First-principles data

## PbZrO3 (space group Amm2, orthorhombic), [010] axis strained uniaxially by +1.5%
WC results
computed bandgap: 2.57 eV

## ordered Hf0.25Zr0.25Ti0.5O2 (space group P422, tetragonal), uniaxial [110] strain of -4.5%, laterally clamped
HSE results
computed bandgap: 4.64 eV

## argutite (GeO2), (110)-plane biaxial strain: +2.25%
GGA-PBE results
computed bandgap: 0.70 eV
expt.: unstrained GeO2 (rutile, P42/mnm): band gap 4.68 eV (10 K, optical absorption)

## TiMoS3Se (space group P3m1, trigonal), [11-20] axis strained uniaxially by -1.5%
PBE+D3(BJ) results
computed bandgap: 0.00 eV

## LuGa3O6 (space group Cm, monoclinic)
HSE06@PBE results
computed bandgap: 4.27 eV

## ordered SnGe1.5Si0.5N4 (space group C2/m, monoclinic), uniaxial [100] strain of +1.6%, laterally clamped
GGA-PBEsol results
computed bandgap: 0.89 eV

## 2H-WSe2, [11-20] axis strained uniaxially by +2%
PBE0 results
computed bandgap: 2.00 eV
expt.: unstrained WSe2 (2H, P63/mmc): band gap 1.2 eV (bulk, indirect)

## Ba2CdB6O12 (space group R-3, rhombohedral), +1.5% shear deformation between [1-100] and [0001]
GGA-PBE results
computed bandgap: 4.32 eV
expt.: unstrained Ba2CdB6O12 (R-3): band gap 4.59 eV (powder, UV-vis-NIR diffuse reflectance)

## YLuO3 (space group P3m1, trigonal)
GGA-PBE results
computed bandgap: 4.38 eV

## NbW3S8 (space group Imm2, orthorhombic)
PBE+D3(BJ) results
computed bandgap: 0.00 eV

## In6P5Sb (space group Cm), +1% uniaxial strain along [100]
GGA-PBEsol results
computed bandgap: 0.00 eV
expt.: In6P5Sb (alloy, F-43m): band gap 1.03 eV (film, 10 K, fit to optical absorption spectrum)

## VHfSSe3 (space group P3m1, trigonal), [11-20] axis strained uniaxially by +2%
PBE+D3(BJ) results
computed bandgap: 0.00 eV

## ilmenite-type NaNbO3, [11-20] axis strained uniaxially by -1%
GLLB-SC results
computed bandgap: 6.64 eV
expt.: NaNbO3 (Pbcm): optical gap 3.5 eV (at an unstated temperature, by electron energy-loss spectroscopy, on a polycrystal)

## RbBe2BO3F2 (space group R32), -1% uniaxial strain along [0001]
HSE06@PBE results
computed bandgap: 7.96 eV
expt.: unstrained RbBe2BO3F2 (R32): optical gap 7.75 eV (UV absorption edge)

## HfZrS2Se2 (space group P3m1), -1.2% biaxial strain in the (0001) plane
DFT-LDA results
computed bandgap: 0.15 eV

## ordered Hf0.75Ti0.25S2 (space group P-4m2, tetragonal), using the Hf3ZrS8 cell parameters
GGA-PBE results
computed bandgap: 0.39 eV

## PdAu (space group R-3m, rhombohedral), +2.25% biaxial strain parallel to (0001), zero out-of-plane strain
GGA-PBEsol results
computed bandgap: 0.00 eV

## MoTe2, sheet, +1% biaxial strain in its plane
DFT-LDA results
computed bandgap: 0.98 eV

## ScAl2N3 (space group P3m1), on the lattice of GaAl2N3
HSE results
computed bandgap: 4.16 eV

## ordered Ga0.5Al0.5Sb (space group P3m1, trigonal)
GW (G0W0@LDA) results
computed bandgap: 0.69 eV

## W2Mo2Se7Te (space group Cm), +1.5% biaxial strain in the (100) plane
optB88-vdW results
computed bandgap: 0.65 eV

## wurtzite SiC, [1-100] axis strained uniaxially by -3%
PBEsol+D3 results
computed bandgap: 1.91 eV
expt.: unstrained SiC (2H, P63mc): band gap 3.2 eV

## PtHgIn (space group P3m1), -3.6% biaxial strain in the (0001) plane
WC results
computed bandgap: 0.00 eV

## rhombohedral BaTiO3, [0001] axis strained uniaxially by -1%
GW (G0W0@PBEsol) results
computed bandgap: 4.21 eV
expt.: unstrained BaTiO3 (tetragonal, P4mm): band gap 3.26 eV (298 K)

## FeCoB2 (space group Pmn21), -0.75% biaxial strain in the (010) plane
GGA-PBEsol results
computed bandgap: 0.00 eV

## Ba3SnTi2O9 (space group P4/mmm, tetragonal), (100)-plane biaxial strain: +1%
PBE0+D3(BJ)-ATM results
computed bandgap: 3.89 eV

## rhombohedral ScF3 (space group R-3c, rhombohedral)
GGA-PBE results
computed bandgap: 6.10 eV

## ordered Sn0.25Ge0.75 (space group P3m1, trigonal), +1.5% shear deformation between [1-100] and [11-20]
HSEsol results
remark: doubtful: the step to a band edge, which was taken from another method's bands, may not hold here
computed bandgap: 0.00 eV

## ordered Mg0.4Zn0.6O (space group Cm, monoclinic)
HSE06@PBE results
computed bandgap: 3.48 eV
expt.: Mg0.4Zn0.6O (alloy, wurtzite, P63mc): optical gap 4.35 eV (film, 298 K, approximate, excitonic absorption edge, barrier layers, optical transmittance)

## ReMoO6 (space group Cmmm), on the lattice of WMoO6
GGA-PBE results
computed bandgap: 0.00 eV

## Sn4GeSeTe4 (space group R3m), at 1.5 GPa
HSE results
remark: doubtful: the step to a band edge, which was taken from another method's bands, may not hold here
computed bandgap: 0.43 eV

## TiMoSe2S2 (space group P-6m2), -3% biaxial strain in the (0001) plane
GGA-PBE results
computed bandgap: 0.00 eV